formula, symmetry, system, measured, method, θ_D from elastic constants [K]
In5Al2PAs6, Imm2, -, -, PET-OMat-S+D3(BJ) (machine-learned potential), 270.1
In2GeSiO7, Cm, -, -, GGA-PBE, 445.2
CuAu-ordered InGaP2, P-4m2, -, -, GGA-PBEsol, 350.0
La2PbSnO6, R-3, -, -, GGA-PBE, 312.2
CdZnSnO4, Pmma, -, -, GGA-PBE, 385.3
Zn6S2Se3Te, P3m1, -, -, GGA-PBEsol, 283.1
Mg3ZnO4, R-3m, -, -, MACE-MPA-0 (machine-learned potential), 710.3
Cd4TeSe2S, P-42m, -, -, GGA-PBEsol, 181.7
HfZr2N3, P-3m1, -, -, PET-OMat-S (machine-learned potential), 561.9
HfZrO3S, Pmm2, on the lattice of HfZrO3Se, -, GGA-PBEsol, 269.6
B2 NiAl, Pm-3m, -, -, MEAM (force field), 507.0
In6GaAlN8, Pm, -, -, SevenNet-l3i5+D3(BJ) (machine-learned potential), 404.4
Zr2CP, P4/mmm, -, -, GGA-PBEsol, 587.7
SnGe2Si3N8, Pm, -, -, SevenNet-0 (machine-learned potential), 569.9
Sn3Ge4Si3, Cm, -, -, PET-MAD-S 1.6 (machine-learned potential), 292.7
Al3Ga3As4P2, Cm, -, -, PET-OMAD-S+D3(BJ) (machine-learned potential), 359.6
InGa4AlN6, Cm, -, -, PET-OMat-S (machine-learned potential), 591.7
MgZnGe2O6, R3, -, -, LDA, 615.1
CsRbH2, P4/mmm, -, -, GGA-PBE, 166.3
ZrTiCo2P2, P-4m2, -, -, GGA-PBEsol, 545.4
Ni, Fm-3m, -, Debye temperature 450 K (low-temperature value), LDA, 527.5
zirconium(III) nitride, P63/mmc, in the unit cell of TaN, "unstrained ZrN (Fm-3m): Debye temperature 515 K (calorimetric, heat capacity)", GGA-PBEsol, 686.9
InGa3As3Sb, Amm2, -, -, SevenNet-0 (machine-learned potential), 218.8
WSi, P-6m2, -, -, GGA-PBEsol, 425.0
MgAl, P-6m2, -, -, MEAM (force field), 403.5
chalcopyrite LiInTe2, I-42d, -, -, r²SCAN, 163.9
Cd2SeTe, R3m, -, -, BLYP, 162.2
Ga4P2AsSb, Pm, -, -, PET-OMat-S+D3(BJ) (machine-learned potential), 327.5
In3P2As, P3m1, -, -, GGA-PBEsol, 272.3
Ru2FeV, Fm-3m, -, -, GGA-PBEsol, 469.1
Sn2ZrTiO6, R3m, -, -, MACE-MPA-0 (machine-learned potential), 265.8
Ga2NP, P-4m2, -, -, GGA-PBE, 483.3